According to DFT (PBEsol), ordered Cd0.6Hg0.4Se in I-4m2 has a cell volume per atom of 28 A^3/atom. According to DFT (PBEsol), Ti3Ru in Immm has a cell volume per atom of 15 A^3/atom. According to DFT (PBEsol), Rb4I3BrF4 in Amm2 (uniaxial [001] strain of +0.5%) has a cell volume per atom of 29 A^3/atom. At the r2SCAN meta-GGA level, Ag6InSn in Fm-3m shows a cell volume per atom of 19 A^3/atom. According to MACE-MPA-0 (machine-learned potential), Cu3In2 in P-3m1 has a cell volume per atom of 17 A^3/atom. At the DFT (PBEsol) level, CdAs2 in I4122 (at 3 GPa) shows a cell volume per atom of 23 A^3/atom. According to PET-OMat-S (machine-learned potential), CaCu2P2 in I4/mmm has a cell volume per atom of 16 A^3/atom. According to rev-vdW-DF2, YMgAl in P-62m has a cell volume per atom of 23 A^3/atom. According to DFT (PBEsol), K2Sn2PSb in P3m1 has a cell volume per atom of 32 A^3/atom. At the r2SCAN+SOC level, BaPtInSn2 in Imm2 shows a cell volume per atom of 27 A^3/atom. At the r2SCAN meta-GGA level, KSr2AsO in P4/mmm shows a cell volume per atom of 25 A^3/atom. At the HSE06 hybrid DFT level, TiMoSi4 in C2/m shows a cell volume per atom of 14 A^3/atom. According to HSE06 hybrid DFT, Fe3Se4 (triiron tetraselenide) in Fd-3m (5 GPa) (remark: doubtful: the cell isn't fully relaxed) has a cell volume per atom of 19 A^3/atom. When Fe3Se4 (C2/m) at ambient pressure is measured, the volume is 17.70 Å³/atom (diffraction). According to DFT-LDA, δ-tungsten mononitride has a cell volume per atom of 10 A^3/atom. In experiments on it, the volume is 10.23 Å³/atom (diffraction). According to SG4, Mg2HgZn5S8 in P3m1 has a cell volume per atom of 21 A^3/atom. According to DFT (PBEsol), stannite Cu2ZnSiTe4 in I-42m (3 GPa) has a cell volume per atom of 25 A^3/atom. According to PET-OMat-S+D3(BJ) (machine-learned potential), Sc3In3Ga2N8 in P2/m (ε_biax = -2.4% in the (010) plane) has a cell volume per atom of 11 A^3/atom. According to HSEsol, BaCdPt2Ga in I-4m2 has a cell volume per atom of 22 A^3/atom. At the r2SCAN meta-GGA level, ZrS2 (zirconium disulfide) in Fd-3m shows a cell volume per atom of 24 A^3/atom. According to SevenNet-l3i5 (machine-learned potential), Li2SiSe3 in Imm2 has a cell volume per atom of 23 A^3/atom. According to r2SCAN meta-GGA, SrH2SnO2BrCl in Cm has a cell volume per atom of 18 A^3/atom. At the DFT (PBEsol) level, PbTi2SnO6 in Amm2 (ε_biax = +1.2% in the (001) plane) shows a cell volume per atom of 13 A^3/atom. At the r2SCAN meta-GGA level, SrAg3AlGa in P6_3/mmc shows a cell volume per atom of 21 A^3/atom. According to HSE06 hybrid DFT, YRh2NiB in P4/mmm (+2% uniaxial strain along [100]) has a cell volume per atom of 14 A^3/atom.